DFT results

- Sr2CoO2Cl2 (I4/mmm): optB88-vdW magnetic moment per atom 0.33 μB/atom
- Hf<sub>2</sub>Co<sub>3</sub>Ni<sub>4</sub> (C2/m, #12), -1.6% (010) biaxial strain: PBEsol magnetic moment per atom 0.29 μB/atom
- Mn2Rh3Ge (P-3m1), at 3 GPa: PBEsol magnetic moment per atom 1.49 μB/atom
- NpGa<sub>6</sub> (P4/mmm, #123): PBEsol+SOC magnetic moment per atom 0.00 μB/atom
- AgNiRhCl6 (P-31m), on the lattice of KNiRhCl6: vdW-DF-cx magnetic moment per atom 0.22 μB/atom
- C4H12Br4FeAs (F-43m): revPBE0 magnetic moment per atom 0.23 μB/atom
- Mn3GeSn2 (P6/mmm), spins alternating (0001) planes: LDA magnetic moment per atom 0.00 μB/atom
- ZrIrCo4 (F-43m), +1% uniaxial strain along [001]: BLYP magnetic moment per atom 1.00 μB/atom
- ZnVO<sub>3</sub> (C2/c, #15), in the ferromagnetic phase: PBEsol magnetic moment per atom 0.20 μB/atom
- RuCu<sub>2</sub>Pt<sub>2</sub>Pd<sub>4</sub> (Imm2, #44): LDA (remark: doubtful: the smearing may have much effect on the result) magnetic moment per atom 0.15 μB/atom
- Pd2PtNi3 (R-3m): PBEsol magnetic moment per atom 0.53 μB/atom
- FeIr<sub>6</sub>Cu (P4/mmm, #123): SOGGA magnetic moment per atom 0.26 μB/atom
- Ag<sub>2</sub>CoGeSe<sub>4</sub> (Pmn2<sub>1</sub>, #31), AFM ↑↓↑↓: r2SCAN magnetic moment per atom 0.00 μB/atom
- Ta5VPt2 (P-4m2), spins ferromagnetic: LDA magnetic moment per atom 0.00 μB/atom
- Ag2Cu2O3 (I41/amd): r2SCAN (remark: doubtful) magnetic moment per atom 0.28 μB/atom
- YMn3Al3GaO12 (No. 148), UUD spin structure: PBEsol+SOC magnetic moment per atom 0.20 μB/atom
- Ni2CoSn (F-43m): AM05 magnetic moment per atom 0.00 μB/atom
- MnCoGe (Pnma): N12 magnetic moment per atom 1.23 μB/atom [expt.: saturation moment per atom = 1.29 μB (polycrystal, 2 K, magnetometry to 7 T)]
- Mo2MnS2Se4 (P3m1): r2SCAN+rVV10 (remark: not the ground state) magnetic moment per atom 0.33 μB/atom
- CrPt<sub>6</sub>Mn (P4/mmm, #123): rSCAN magnetic moment per atom 0.92 μB/atom
- L12 Fe<sub>3</sub>Ga (Pm-3m, #221), [110] axis strained by +2%, remaining dimensions unchanged: HSE06 magnetic moment per atom 2.01 μB/atom
- TaTiCo<sub>4</sub>Al<sub>2</sub> (P4/mmm, #123): PBEsol+SOC magnetic moment per atom 0.36 μB/atom
- CrIr<sub>3</sub> (Pm-3m, #221): WC magnetic moment per atom 0.28 μB/atom
- Ag<sub>5</sub>RhPt<sub>2</sub> (P3m1, #156): PBEsol magnetic moment per atom 0.02 μB/atom
- RbGdTe<sub>2</sub> (R-3m, #166), in the unit cell of RbCeTe<sub>2</sub>: M05-2X magnetic moment per atom 1.75 μB/atom
- SrCaIr<sub>2</sub>O<sub>6</sub> (C2/m, #12): optB88-vdW magnetic moment per atom 0.02 μB/atom
- SnV<sub>4</sub>CGe<sub>4</sub> (I-4m2, #119): PBEsol magnetic moment per atom 0.26 μB/atom
- MnIrBi<sub>3</sub> (Cmmm, #65): LDA magnetic moment per atom 0.76 μB/atom
- Hf<sub>2</sub>Fe<sub>3</sub>Ni<sub>4</sub> (C2/m, #12): r2SCAN magnetic moment per atom 0.79 μB/atom
- Fe<sub>2</sub>In (P-3m1, #164), in the unit cell of Fe<sub>2</sub>Al: LDA magnetic moment per atom 1.26 μB/atom
- LuMn<sub>2</sub>Ge<sub>2</sub> (I4/mmm, #139): PBEsol magnetic moment per atom 0.76 μB/atom
- NbCo<sub>2</sub> (P6<sub>3</sub>/mmc, #194): r2SCAN magnetic moment per atom 0.92 μB/atom